Calculations on rock-salt ZrN (space group Fm-3m) with GGA-PBEsol yield a density of 7.450 g/cc and a lattice constant a of 4.544 Å. Measurements on it find a density of 7.32 g/cm³ (cubic, 293 K) and a = 4.577 Å (fcc).
With GGA-PBE, we obtain for PdSi (palladium monosilicide) (space group Pm3̄m, #221) a density of 7.737 g/cc, an average distance from each atom to its closest neighbor of 2.657 Å, a lattice constant a of 3.068 Å and a minimum distance from Pd to any other atom of 2.657 Å. Experimentally, PdSi (Pnma) has a density of 7.69 g/cm³.
Calculations on K2ScBO4 (space group F-43m) with r2SCAN meta-GGA yield a density of 2.722 g/cc, an average distance from each atom to its closest neighbor of 1.976 Å, a lattice constant a of 7.846 Å and a ⟨dNN⟩ (Sc site, 4-fold coordination) of 1.925 Å.
Calculations on rock-salt hafnium carbide (+2% uniaxial strain along [001]) with GGA-PBE yield a density of 12.44 g/cc, an average distance from each atom to its closest neighbor of 2.316 Å, a d_min(Hf–first shell) of 2.316 Å, a d_max from Hf to its first coordination shell of 2.370 Å and an avg. transverse strain εT of -0.324 %. As measured, unstrained HfC (face-centred cubic, Fm-3m) has a density of 12.7 g/cm³ (theoretical density).
Calculations on AlGe₄InN₂ (space group P6̄m2, #187) with r2SCAN meta-GGA yield a density of 5.444 g/cc, an average distance from each atom to its closest neighbor of 2.364 Å, a lattice constant a of 3.034 Å, a lattice constant c of 17.61 Å and a ⟨dNN⟩ (Ge site, 3-fold coordination) of 2.332 Å.
Calculations on AgCo₂Sn (space group Pmm2, #25) with GGA-PBEsol yield a density of 10.03 g/cc, an average distance from each atom to its closest neighbor of 2.641 Å, a lattice constant a of 4.351 Å, a lattice parameter b of 5.338 Å, a lattice constant c of 4.908 Å and a ⟨dNN⟩ (Co site, 12-fold coordination) of 2.716 Å.
With rev-vdW-DF2, we obtain for HgS (mercury sulfide) (space group I4/mmm, #139) a density of 9.118 g/cc, an average distance from each atom to its closest neighbor of 2.762 Å, a lattice constant a of 3.906 Å, a lattice constant c of 5.555 Å and a minimum distance from Hg to any other atom of 2.762 Å. As measured, HgS (trigonal, red, P3121) has a density of 8.1 g/cm³ (293 K).
With r2SCAN meta-GGA, we obtain for AuIn₂Sb₃ (space group Imm2, #44) a density of 6.641 g/cc, an average distance from each atom to its closest neighbor of 2.724 Å, a lattice constant a of 4.643 Å, a lattice parameter b of 14.10 Å, a lattice constant c of 6.051 Å and a ⟨dNN⟩ (Au site, 4-fold coordination) of 2.661 Å.
With GGA-PBEsol, we obtain for CuC6 (space group P6/mmm) a density of 3.703 g/cc, an average distance from each atom to its closest neighbor of 1.558 Å, a lattice constant a of 4.330 Å, a lattice constant c of 3.746 Å and a ⟨dNN⟩ (Cu site, 12-fold coordination) of 2.371 Å.
With GGA-PBEsol, we obtain for cubic vanadium monoxide (+3% biaxial strain in the (110) plane) a density of 5.971 g/cc, an average distance from each atom to its closest neighbor of 2.076 Å, a d_min(V–first shell) of 2.076 Å, a d_max from V to its first coordination shell of 2.158 Å and a strain along the (110) plane normal of -4.620 %. Experimentally, unstrained VO (cubic, defect NaCl type, Fm-3m) has a density of 5.76 g/cm³.
Calculations on GeO₈Si₂Zr (space group I4̄m2, #119) with GGA-PBEsol yield a density of 4.713 g/cc, an average distance from each atom to its closest neighbor of 1.702 Å, a lattice constant a of 6.394 Å, a lattice constant c of 6.000 Å and a ⟨dNN⟩ (Ge site, 8-fold coordination) of 2.111 Å.
Calculations on hexagonal La2O3 (space group P-3m1) with r2SCAN meta-GGA yield a density of 6.606 g/cc, an average distance from each atom to its closest neighbor of 2.435 Å, a lattice constant a of 3.931 Å, a lattice constant c of 6.120 Å and a minimum distance from La to any other atom of 2.363 Å. When it is measured, the density is 6.51 g/cm³ (hexagonal, X-ray) and a = 3.937, c = 6.13 Å (hexagonal).
Calculations on Cs3AuTe (space group P63/mmc) with r2SCAN meta-GGA yield a density of 3.778 g/cc, an average distance from each atom to its closest neighbor of 3.730 Å, a lattice constant a of 8.569 Å, a lattice constant c of 9.998 Å and a ⟨dNN⟩ (Te site, 6-fold coordination) of 3.591 Å.
Calculations on Ag5CuBi2 (space group Pmm2) with GGA-PBE yield a density of 10.32 g/cc, an average distance from each atom to its closest neighbor of 2.865 Å, a lattice constant a of 4.724 Å, a lattice parameter b of 5.906 Å, a lattice constant c of 5.885 Å and a ⟨dNN⟩ (Bi site, 12-fold coordination) of 3.163 Å.
With GGA-PBEsol, we obtain for CrKLaO₃ (space group Imm2, #44) (remark: not the ground state) a density of 5.331 g/cc, an average distance from each atom to its closest neighbor of 2.095 Å, a lattice constant a of 3.640 Å, a lattice parameter b of 3.816 Å, a lattice constant c of 12.47 Å and a ⟨dNN⟩ (La site, 7-fold coordination) of 2.567 Å.
Calculations on ordered Ta₀.₈Nb₀.₂P (space group P6̄m2, #187) with GGA-PBEsol yield a density of 10.41 g/cc, an average distance from each atom to its closest neighbor of 2.519 Å, a lattice constant a of 3.284 Å, a lattice constant c of 16.59 Å and a ⟨dNN⟩ (P site, 6-fold coordination) of 2.519 Å.
Calculations on CdSeO₃ (cadmium selenite) (space group Pnma, #62) with GGA-PBEsol yield a density of 6.764 g/cc, an average distance from each atom to its closest neighbor of 2.078 Å, a lattice constant a of 5.549 Å, a lattice parameter b of 7.833 Å, a lattice constant c of 5.408 Å and a ⟨dNN⟩ (Se site, 6-fold coordination) of 2.045 Å. Experimentally, it has a = 6.277, b = 8.085, c = 5.294 Å (298 K, diffraction, on the paper's own axes).
With GGA-PBEsol, we obtain for CuNi₂Sn (space group P6̄m2, #187) a density of 8.386 g/cc, an average distance from each atom to its closest neighbor of 2.403 Å, a lattice constant a of 3.739 Å, a lattice constant c of 4.900 Å and a ⟨dNN⟩ (Ni site, 8-fold coordination) of 2.475 Å.
With GGA-PBE, we obtain for FePt (iron platinum) (space group Pm3̄m, #221) (remark: not the ground state) a density of 14.59 g/cc, an average distance from each atom to its closest neighbor of 2.647 Å, a lattice constant a of 3.057 Å and a ⟨dNN⟩ (Pt site, 8-fold coordination) of 2.647 Å. In experiments on FePt (tetraferroplatinum, P4/mmm), the density is 15.07 g/cm³.
Calculations on B2 potassium bromide with r2SCAN meta-GGA yield a density of 3.146 g/cc, an average distance from each atom to its closest neighbor of 3.442 Å, a lattice constant a of 3.975 Å and a ⟨dNN⟩ (K site, 8-fold coordination) of 3.442 Å. When KBr (NaCl type, Fm-3m) is measured, the density is 2.75 g/cm³ (293 K, X-ray).
Calculations on WReTe4 (space group P-6m2) with rev-vdW-DF2 yield a density of 9.507 g/cc, an average distance from each atom to its closest neighbor of 2.721 Å, a lattice constant a of 3.592 Å, a lattice constant c of 13.77 Å and a ⟨dNN⟩ (Te site, 3-fold coordination) of 2.721 Å.
Calculations on indium antimonide-I (+2% biaxial strain in the (001) plane) with GGA-PBEsol yield a density of 5.569 g/cc, an average distance from each atom to its closest neighbor of 2.841 Å, a d_min(In–first shell) of 2.841 Å, a d_max from In to its first coordination shell of 2.841 Å and a strain along the (001) plane normal of -2.243 %. In the lab, unstrained InSb (F-43m) shows a density of 5.78 g/cm³ (300 K).
With r2SCAN meta-GGA, we obtain for W2AlN3 (space group P-6m2) a density of 12.29 g/cc, an average distance from each atom to its closest neighbor of 2.153 Å, a lattice constant a of 2.834 Å, a lattice constant c of 8.479 Å and a ⟨dNN⟩ (Al site, 6-fold coordination) of 2.128 Å.
With GGA-PBEsol, we obtain for AgGe₂O₆Sc (space group R3̄, #148) a density of 4.894 g/cc, an average distance from each atom to its closest neighbor of 1.991 Å, a lattice constant a of 5.129 Å, a lattice constant c of 17.61 Å and a ⟨dNN⟩ (Sc site, 6-fold coordination) of 2.103 Å.